DFT results

Tm6In2B [No. 225] by r²SCAN (remark: 4f moments left out) -> magnetic moment 0.00 μB per atom
CuNiF6 [No. 2] by r²SCAN -> density ρ 4.53 g cm⁻³, ΔE vs. competing phases 19 meV/atom, cohesive energy of the solid 3.52 eV atom⁻¹, electronic density of states at the Fermi level N(E_F) 0.26 per eV per atom
Li2CaH4 [No. 65] by r²SCAN -> volume 10.9 A^3/atom
MgF2 (magnesium difluoride) [No. 148] by r2SCAN+U -> ΔH_f -3.72 eV atom⁻¹ [measured: MgF2 (P42/mnm): formation enthalpy = -1120 kJ/mol, or -3.87 eV/atom (298 K)]
Fe2CrBr6 [No. 58] by r2SCAN+U+rVV10 -> density ρ 4.68 g cm⁻³, ΔE vs. competing phases 51 meV/atom
Tl2CdF4 [No. 12] by HSE06 -> calculated VBM–CBM gap 3.97 eV
GdScSb [No. 129] by r²SCAN -> volume 26.2 A^3/atom
FeF2 (iron difluoride) [No. 12] by r2SCAN+U+rVV10 -> ΔE vs. competing phases 47 meV/atom
Ba3Ni2O4(PO4)2 [No. 12] by r2SCAN+U -> ΔH_f -2.30 eV atom⁻¹
Ag(BF4)F [No. 82] by r²SCAN -> ΔH_f -2.32 eV atom⁻¹
CsK2CdI5 [No. 140] by r2SCAN+rVV10 -> magnetic moment 0.00 μB per atom
HT-lithium cobaltate by r2SCAN+U+rVV10 -> volume 7.9 A^3/atom [measured: volume = 8.04 Å³/atom (298 K, diffraction)]
CsFeSe2 [No. 122] by r2SCAN+rVV10 -> calculated direct band gap 1.24 eV
BeCN2 [No. 92] by GGA-PBE -> density ρ 1.26 g cm⁻³, ΔE vs. competing phases 90 meV/atom, cohesive energy of the solid 5.91 eV atom⁻¹
O3-potassium chromite by r2SCAN+U+rVV10 -> maximum magnetic moment on an individual atom 2.46 μB, J_s 0.00 T, energy of the lowest non-ferromagnetic order relative to the ferromagnetic state -5 meV per magnetic atom
LiBi2SbO6 [No. 146] by DD-r2SCANH with spin-orbit coupling -> calculated VBM–CBM gap 4.39 eV
K2PtI2F2 [No. 71] by r²SCAN -> volume 29.5 A^3/atom
CeB2C [No. 51] by r²SCAN -> shear modulus of elasticity 133.5 GPa, Young's modulus 316 GPa
Sr2CoSbO6 [No. 2] by r2SCAN+U -> ΔH_f -2.29 eV atom⁻¹
Ba2HfTe4 [No. 65] by r2SCAN+rVV10 -> volume 43.7 A^3/atom
Cr2RuO6 [No. 136] by r2SCAN+U -> density ρ 5.58 g cm⁻³, ΔE vs. competing phases -11 meV/atom, electronic density of states at the Fermi level N(E_F) 0.16 per eV per atom
Na2SiSe3 [No. 12] by r²SCAN -> shear modulus of elasticity 5.7 GPa, Young's modulus 15 GPa
ordered CsSr0.5Ca0.5H3 [No. 225] by HSE06 -> calculated direct band gap 4.08 eV
Hg4ReO4 [No. 70] by r²SCAN -> ΔH_f -0.92 eV atom⁻¹
KIrTe2 [No. 166] by r²SCAN -> volume 28.2 A^3/atom
FeVSb2O8 [No. 25] by r2SCAN+U -> calculated VBM–CBM gap 0.68 eV
Cr3OsB2 [No. 8] by r²SCAN -> shear modulus of elasticity 170 GPa, Young's modulus 401 GPa
KCuCrSe3 [No. 63] by GGA-PBE -> density ρ 4.69 g cm⁻³, ΔE vs. competing phases 29 meV/atom, cohesive energy of the solid 3.33 eV atom⁻¹, electronic density of states at the Fermi level N(E_F) 0.51 per eV per atom
GdBeSi [No. 187] by r²SCAN -> density ρ 5.98 g cm⁻³, ΔE vs. competing phases -63 meV/atom, cohesive energy of the solid 4.82 eV atom⁻¹, electronic density of states at the Fermi level N(E_F) 0.48 per eV per atom
Li7Fe6O13 [No. 148] by r2SCAN+U -> volume 8.9 A^3/atom
epsilon-VO(PO4) [Cc] by r²SCAN -> ΔH_f -2.43 eV atom⁻¹ [measured: VO(PO4) (phase not stated): formation enthalpy = -1658.5 kJ/mol, or -2.4556 eV/atom (298 K)]
MnFeGe2 [No. 4], double counting: fixed, kelvin: 600 by PBEsol+DMFT at 600 K with a fixed double counting -> relative DMFT spectral weight of the magnetic ions at the poorer gap edge (taken as 0 for no gap or a gap set by a wide band) 0.0 %